Computed values

AgNCO (Cmcm), biaxially strained by -2% in the (100) plane by r2SCAN+D3(BJ) (remark: without LO-TO splitting) -> highest phonon wavenumber at q = 0 (without LO–TO splitting) 2181 cm⁻¹
Cs2SrMgI2Br4 (I4/mmm) by DFT (r2SCAN) (remark: without LO-TO splitting) -> highest phonon wavenumber at q = 0 (without LO–TO splitting) 226 cm⁻¹
Ti3Ge2Si4 (C222) by DFT-PBEsol (remark: without LO-TO splitting) -> highest phonon wavenumber at q = 0 (without LO–TO splitting) 379 cm⁻¹
RbNaIn2Br4 (P2/m), lattice parameters set to KNaIn2Br4 values by DFT-PBEsol (remark: without LO-TO splitting) -> highest phonon wavenumber at q = 0 (without LO–TO splitting) 126 cm⁻¹
body-centered tetragonal zinc monoxide by LDA+U (remark: without LO-TO splitting) -> highest phonon wavenumber at q = 0 (without LO–TO splitting) 618 cm⁻¹ [experiment: ZnO (P63mc): highest zone-centre phonon 551.7 cm⁻¹ (single crystal, 10 K, inelastic neutron scattering)]
SrAgRhH6 (F-43m), lattice parameters set to CaAgRhH6 values by DFT (r2SCAN) (remark: without LO-TO splitting) -> highest phonon wavenumber at q = 0 (without LO–TO splitting) 1958 cm⁻¹
Hg2MgZn3S6 (Cm), [001]–[010] shear strain: +6.75% by DFT-PBEsol (remark: without LO-TO splitting) -> highest phonon wavenumber at q = 0 (without LO–TO splitting) 356 cm⁻¹
cubic Laves phase TiCo2, under biaxial strain of +3% in the (110) plane, other dimensions fixed by PET-MAD-S 1.6 (machine-learned potential) (remark: without LO-TO splitting) -> highest phonon wavenumber at q = 0 (without LO–TO splitting) 354 cm⁻¹
CaBiS2Br (C2/m) by MACE-MPA-0 (machine-learned potential) (remark: without LO-TO splitting) -> highest phonon wavenumber at q = 0 (without LO–TO splitting) 305 cm⁻¹
HgZnTe2 (I-42d), external pressure of 4.5 GPa by hybrid DFT (HSE06) (remark: without LO-TO splitting) -> highest phonon wavenumber at q = 0 (without LO–TO splitting) 208 cm⁻¹
Pt3VSe2Te6 (P3m1) by r2SCAN+rVV10 (remark: without LO-TO splitting) -> highest phonon wavenumber at q = 0 (without LO–TO splitting) 270 cm⁻¹
CuScSn (P63mc) by DFT (r2SCAN) (remark: without LO-TO splitting) -> highest phonon wavenumber at q = 0 (without LO–TO splitting) 252 cm⁻¹
InGaAlAs3 (Cm) by DFT (r2SCAN) (remark: without LO-TO splitting) -> highest phonon wavenumber at q = 0 (without LO–TO splitting) 353 cm⁻¹
MoPt (P-6m2) by PET-MAD-S 1.6 (machine-learned potential) (remark: without LO-TO splitting) -> highest phonon wavenumber at q = 0 (without LO–TO splitting) 198 cm⁻¹
ZrNi6Al (P4/mmm) by DFT-PBEsol (remark: without LO-TO splitting) -> highest phonon wavenumber at q = 0 (without LO–TO splitting) 337 cm⁻¹
Y2RuSi (Amm2) by MACE-MPA-0 (machine-learned potential) (remark: without LO-TO splitting) -> highest phonon wavenumber at q = 0 (without LO–TO splitting) 291 cm⁻¹
BiTeF (P3m1) by HSE06+D3 (remark: without LO-TO splitting) -> highest phonon wavenumber at q = 0 (without LO–TO splitting) 173 cm⁻¹
Zn2Si2P3Sb (C2) by DFT-PBEsol (remark: without LO-TO splitting) -> highest phonon wavenumber at q = 0 (without LO–TO splitting) 470 cm⁻¹
SrCaSc4O8 (F-43m), +0.75% biaxial strain in the (110) plane by hybrid DFT (HSE06) (remark: without LO-TO splitting) -> highest phonon wavenumber at q = 0 (without LO–TO splitting) 645 cm⁻¹
Sn3Pb5 (P-43m) by hybrid DFT (HSE06) (remark: without LO-TO splitting) -> highest phonon wavenumber at q = 0 (without LO–TO splitting) 146 cm⁻¹
GaAlAsBi (P3m1) by DFT (r2SCAN) (remark: without LO-TO splitting) -> highest phonon wavenumber at q = 0 (without LO–TO splitting) 310 cm⁻¹
AuCu3Li4 (P4/mmm) by DFT-PBEsol (remark: without LO-TO splitting) -> highest phonon wavenumber at q = 0 (without LO–TO splitting) 469 cm⁻¹
TaIrCu (Imm2) by SevenNet-0 (machine-learned potential) (remark: without LO-TO splitting) -> highest phonon wavenumber at q = 0 (without LO–TO splitting) 195 cm⁻¹
BeZnS2 (P-4m2), external pressure of 6 GPa by DFT-PBEsol (remark: without LO-TO splitting) -> highest phonon wavenumber at q = 0 (without LO–TO splitting) 608 cm⁻¹